Simulation summary

HSE06@PBE predicts that Li$_2$HCl in P4/mbm has a theoretical electronic band gap of 3.8 eV.
PBEsol+U gives ordered Mg$_{0.5}$Zn$_{0.5}$O in P3m1 a m$_e$* of 0.26 m_e.
GFN1-xTB (tight binding) gives stage-2 lithiated graphite (LiC$_{12}$) (uniaxial strain ∥ [1$\bar{1}$00]: +1.2%) a DOS within ~0.4 eV of E$_F$ of 0.112 states/eV per atom, a strain energy per atom of 3.535 meV atom⁻¹ and a uniaxial stress (tension positive) of 10.99 GPa.
DFT-LDA predicts that rock-salt TiN in Fm-3m (+3.6% biaxial strain in the (001) plane) (remark: without LO-TO splitting) has a maximum zone-center phonon frequency (no LO-TO splitting) of 587 cm⁻¹.
DFT (PBE) predicts that H2CoSeO5 in C2/c has a length of lattice vector a of 7.086 Å, a b lattice parameter of 8.167 Å, a unit-cell edge length c of 7.659 Å, a theoretical density of 3.646 g/cc, a ⟨d$_{NN}$⟩ of 1.496 Å and a conventional-cell β of 115.4 degrees.
When Al2O3 (α, R-3c) at ambient pressure is measured, the band gap is 8.8 eV (300 K). GW (G₀W₀@PBEsol) predicts that alumina in Pnnm (at a pressure of 8 GPa) has a theoretical smallest direct gap of 6.317 eV.
Experiment gives unstrained BaN2 (C2/c) a volume of 18.39 Å³/atom (295 K, diffraction). PET-OMat-S (machine-learned potential) gives barium pernitride in C2/c (uniaxial strain ∥ [100]: -3.6%) a V/N of 19 Å³ per atom.
DFT (PBEsol) predicts that tetragonal lead titanate in P4mm has a reciprocal of the direction-averaged inverse hole effective mass of 0.479 m_e.
DFT (PBEsol) predicts that Ni$_3$Co$_3$P$_2$As$_4$ in Cm (-0.8% equibiaxial strain in (010)) has a DOS within ~0.4 eV of E$_F$ of 0.456 states/eV per atom, a strain energy per atom of 1.301 meV atom⁻¹ and a mean in-plane stress σ$_∥$ (positive = tensile) of -1.916 GPa.
DFT (PBEsol) gives ordered Ge$_{1.5}$Si$_{1.5}$N$_4$ in C2 (+1.5% equibiaxial strain in (100)) a V/N of 11 Å³ per atom.
DFT (PBEsol) predicts that Pb2GeSiO8 in P-4m2 has a V/N of 25 Å³ per atom.
r2SCAN+D3(BJ) gives Al2NP in P3m1 (+6.75% shear strain between [0001] and [1-100]) a strain energy per atom of 11.41 meV atom⁻¹ and a tangential stress of 3.561 GPa.
DFT (PBE) gives magnesium cadmium copper oxide (MgCdCu$_2$O$_4$) in Pm (applied [010]–[100] shear of +1.2%) a magnetization M of 0.2 μB/atom.
rev-vdW-DF2 gives α-selenium monobromide (at a pressure of 8 GPa) (remark: doubtful) a reciprocal of the direction-averaged inverse hole effective mass of 0.480 m_e.
DFT (PBE) predicts that magnesium manganese arsenide (Mg$_2$Mn$_2$As) in Fmm2 has a length of lattice vector a of 6.852 Å, a b lattice parameter of 8.442 Å and a unit-cell edge length c of 6.226 Å.
WC gives strontium titanium manganese oxide (Sr$_2$TiMnO$_6$) in P4/mmm (remark: not the ground state; doubtful: it includes the strain energy of another functional's geometry) an E$_{form}$ of -3.0 eV/atom.
DFT (PBE) gives Co$_2$LaGeSi in I4mm (-2.25% equibiaxial strain in (110)) a V/N of 16 Å³ per atom.
HSE06@PBE predicts that lead niobium oxide (Pb$_2$Nb$_2$O$_7$) in Fd$\bar{3}$m has a theoretical electronic band gap of 2.5 eV.
PBE+D3(BJ) gives ordered AlTe$_{0.5}$Se$_{0.5}$ in R3m (remark: doubtful) a m$_e$* of 0.40 m_e.
PET-MAD-S 1.6 (machine-learned potential) predicts that GaBBi$_2$ in P3m1 has a Hill-averaged shear modulus G$_H$ of 30.42 GPa, a Young's modulus (Voigt–Reuss–Hill average) of 75.71 GPa, a C$_{11}$ of 85.19 GPa, a C$_{12}$ of 26.29 GPa, a C$_{13}$ of 26.60 GPa and a C$_{33}$ of 120.2 GPa.
DFT (PBE) predicts that ScBN2 in R-3m (remark: without LO-TO splitting) has a maximum zone-center phonon frequency (no LO-TO splitting) of 723 cm⁻¹.
DFT (PBEsol) gives tantalum vanadium nitride (Ta$_5$VN$_6$) in Cm a theoretical density of 13.23 g/cc, a ⟨d$_{NN}$⟩ of 2.056 Å, a length of lattice vector a of 10.28 Å, a b lattice parameter of 5.707 Å, a unit-cell edge length c of 5.141 Å and a conventional-cell β of 120.0 degrees.
In the lab, unstrained BaF2 (fluorite, Fm-3m) shows a highest zone-centre phonon of 240.9 cm⁻¹ (single crystal, 300 K, Raman spectroscopy). DFT (PBE) gives cubic BaF2 in Fm-3m (-2% biaxial strain in the (110) plane) (remark: without LO-TO splitting) a maximum zone-center phonon frequency (no LO-TO splitting) of 251 cm⁻¹.
MACE-MPA-0 (machine-learned potential) gives HfMoCN in P3m1 (-3.6% biaxial strain in the (0001) plane, other dimensions held) a strain energy per atom of 60.56 meV atom⁻¹ and a mean in-plane stress σ$_∥$ (positive = tensile) of -26.77 GPa.